Calculated properties

Within DFT-PBEsol, Hf4TeSe3 (C2) is found to have a V/N of 20 A^3/atom.

Pb3ZnSTe3 (R3m) was studied in DFT-PBEsol, where its V/N equals 35 A^3/atom.

Na2MnSnTe4 (P-4) was studied in DFT-HSE06 (remark: doubtful: it relaxed to a cell whose proportions differ from the given one's by over 8%), where its V/N equals 38 A^3/atom.

Cs3KTe2 (P-4m2) was studied in r2SCAN-L, where its V/N equals 56 A^3/atom.

Within DFT-r2SCAN, Fe2NiSi (Imm2) is found to have a V/N of 11 A^3/atom.

Rb2TiF4Cl2 (C2/m) was studied in DFT-PBEsol, where its V/N equals 21 A^3/atom.

MgHf2C (R3m) was studied in MACE-MPA-0 (machine-learned potential), where its V/N equals 18 A^3/atom.

CsKH2I4 (I422) was studied in DFT-PBEsol, where its V/N equals 38 A^3/atom.

Within PET-OMat-S (machine-learned potential), Mg2HfIn (P4/mmm) is found to have a V/N of 21 A^3/atom.

Within rVV10, TiSnPtSe6 (P3m1) is found to have a V/N of 24 A^3/atom.

Within DFT-PBEsol, CoCuAl (I4mm) (-1.2% [110] uniaxial strain) is found to have a V/N of 11 A^3/atom.

Within DFT-r2SCAN, Hf2TiSiC4 (P3m1) (at 2 GPa) is found to have a V/N of 14 A^3/atom.

Measurements on TiO2 (P42/mnm) find a volume of 10.38 Å³/atom (diffraction). pyrite-type TiO2 (Pa-3) was studied in mBEEF, where its V/N equals 10 A^3/atom.

LaIr (P63/mmc) was studied in optB88-vdW, where its V/N equals 26 A^3/atom.

Within HISS, KLi2F3 (Immm) is found to have a V/N of 11 A^3/atom.

Al4Ga (I4/m) was studied in DFT-PBEsol, where its V/N equals 16 A^3/atom.

Mg4ZnS5 (R3m) was studied in PET-MAD-S 1.6 (machine-learned potential), where its V/N equals 22 A^3/atom.

Experiment gives unstrained Pd3Sn (Pm-3m) a volume of 15.61 Å³/atom (diffraction). L12 Pd3Sn (Pm-3m) (+1.5% biaxial strain in the (111) plane) was studied in DFT-PBEsol, where its V/N equals 16 A^3/atom.

In the lab, unstrained SiC (P3m1) shows a volume of 10.34 Å³/atom (diffraction). Within DFT-r2SCAN, 15R-SiC (-0.8% [11-20] uniaxial strain) is found to have a V/N of 10 A^3/atom.

Within PET-OMAD-S (machine-learned potential), HfNbMo2C4 (Pmm2) is found to have a V/N of 11 A^3/atom.

Within r2SCAN+SOC, TaTiCo (Ima2) is found to have a V/N of 15 A^3/atom.

GdInAl3 (I4mm) was studied in DFT-PBEsol (remark: not the ground state), where its V/N equals 21 A^3/atom.

In the lab, unstrained HfPtSi (Pnma) shows a volume of 15.91 Å³/atom (diffraction). HfPtSi (F-43m) (+1% [001] uniaxial strain) was studied in DFT-r2SCAN, where its V/N equals 19 A^3/atom.

In the lab, unstrained BiO2 (C2/c) shows a volume of 13.98 Å³/atom (diffraction). Within vdW-DF3-opt2, BiO2 (C2/c) (-0.8% uniaxial strain along [100]) is found to have a V/N of 14 A^3/atom.